DFT results

formula	space group	case	theory	remark	result	observed
Hf2N	P4_2/mnm	+0.75% biaxial strain in the (001) plane	PBEsol	doubtful	energy relative to the unstrained cell 2.260 meV/atom	-
Ga3Al3As5Sb	Cm	+1% biaxial strain in the (001) plane	r2SCAN	-	volume 24 Å³/atom	-
Ce2HfO6	Immm	-	PBEsol	doubtful	mean electron effective mass 4.91 m_e	-
CsTlCl3	Fm-3m	-1% uniaxial strain along [111]	PET-OMAD-S (machine-learned potential)	-	energy relative to the unstrained cell 0.059 meV/atom; uniaxial stress, positive in tension -0.073 GPa	-
Mg2TiGeO6	R3	at 5 GPa	PBE	-	mean electron effective mass 1.43 m_e	-
WSSe	-	isolated sheet, -1.6% biaxial strain in its plane	CHGNet 0.3.0 (machine-learned potential)	without LO-TO splitting	highest zone-center phonon frequency 393 cm-1	-
GeS	-	isolated sheet, +1.5% uniaxial strain along a shortest lattice vector, other dimensions held	PBE+D3	-	calculated band gap 1.8 eV	-
Ir2Si	P63/mmc	at 5 GPa	PBEsol	-	density of states within about 0.2 eV of the Fermi level 0.468 states/eV per atom	-
NaSrIn3P4	P-43m	-	r2SCAN+D3(BJ)	-	mean electron effective mass 0.09 m_e	-
TiWO5	I4mm	-	LDA	doubtful	hole mass (harmonic mean over directions) 1.438 m_e	-
Na3HI2	P4/mmm	-	GW (G₀W₀@PBE)	-	calculated smallest direct gap 5.799 eV	-
In3PNSb	Imm2	-	LDA	doubtful: it includes the strain energy of another functional's geometry	formation energy 0.1 eV/atom	-
TiNb2TaC4	P2/m	+1.6% biaxial strain in the (010) plane	PET-MAD-S 1.6 (machine-learned potential)	-	volume 11 Å³/atom	-
wurtzite GaP	P6_3mc	-	PBE	-	density 4.007 g/cm³; mean distance to the nearest neighbour 2.381 Å; lattice constant a 3.882 Å; lattice constant c 6.396 Å; mean distance from the P site to its 4 nearest neighbours 2.384 Å	GaP (P63mc): a = 3.842, c = 6.335 Å (nanostructure, synchrotron X-ray diffraction); GaP (zincblende, F-43m): density = 4138 kg/m³ (298 K)
AgCu4NiSn2	Pm	-	MACE-MPA-0 (machine-learned potential)	-	bulk modulus 107 GPa	-
Ag5CuIn2	Pmm2	-	LDA	-	density of states within about 0.2 eV of the Fermi level 0.330 states/eV per atom	-
NaScO2	I4_1/amd	at 1.5 GPa	SCAN	-	calculated smallest direct gap 4.089 eV	-
LiBiO3	R-3c	on the lattice of LiNbO3	MACE-MPA-0 (machine-learned potential)	-	lowest optical phonon at the zone centre (negative if imaginary) -247.0 cm⁻¹	-
Zn4SnSiO8	I-4	-	MACE-MPA-0 (machine-learned potential)	-	shear modulus (Hill average) 33.66 GPa; Young's modulus (Hill average) 91.64 GPa; elastic constant C11 133.6 GPa; elastic constant C12 98.81 GPa; elastic constant C13 95.57 GPa; elastic constant C33 142.9 GPa	-
cubic Laves phase SrPd2	Fd-3m	-	LDA	-	density of states within about 0.2 eV of the Fermi level 0.490 states/eV per atom	-
InGa3O6	Cm	-1% biaxial strain in the (010) plane	SevenNet-l3i5 (machine-learned potential)	-	energy relative to the unstrained cell 2.000 meV/atom; mean in-plane stress, positive in tension -2.717 GPa	-
TiN	-	on the lattice of HfN	PBEsol	-	bulk modulus 115 GPa	unstrained TiN (Fm-3m): bulk modulus = 277 GPa
TiMoTe4	-	sheet, -1% uniaxial strain along a shortest lattice vector	SevenNet-l3i5 (machine-learned potential)	doubtful: it relaxed to a cell whose proportions differ from the given one's by over 8%	energy relative to the unstrained cell 0.257 meV/atom; uniaxial stress, positive in tension -0.216 N/m	-
GaAlBi2	P-4m2	-2% uniaxial strain along [001]	PBE	-	volume 33 Å³/atom	-
TiTaSi4	Amm2	+0.75% biaxial strain in the (001) plane	PBEsol	-	volume 14 Å³/atom	-
zinc-blende AlP	F-43m	-	PET-OMAD-S+D3(BJ) (machine-learned potential)	-	shear modulus (Hill average) 42.66 GPa; Young's modulus (Hill average) 110.1 GPa; elastic constant C11 125.1 GPa; elastic constant C12 68.92 GPa; elastic constant C44 56.46 GPa; Poisson's ratio (Hill average) 0.291	-
HfMo5CN5	P3m1	-	LDA	-	density of states within about 0.4 eV of the Fermi level 0.414 states/eV per atom	-
Rb2Zn3N2Te	P6/mmm	-	MACE-MPA-0 (machine-learned potential)	without LO-TO splitting	highest zone-center phonon frequency 705 cm-1	-
Hg2STe	R3m	on the lattice of Cd2STe	HSE06	-	calculated band gap 0.0 eV	-
Pb7Bi4Se13	C2/m	-0.5% uniaxial strain along [100]	PBEsol	-	volume 29 Å³/atom	unstrained Pb7Bi4Se13 (C2/m): volume = 28.80 Å³/atom (300 K, diffraction)
SrSc2PbO6	P4/mmm	at 9 GPa	PW91	-	volume 13 Å³/atom	-
RbAgCl2	P-3m1	-	PBEsol	-	elastic constant C44 6.94 GPa	-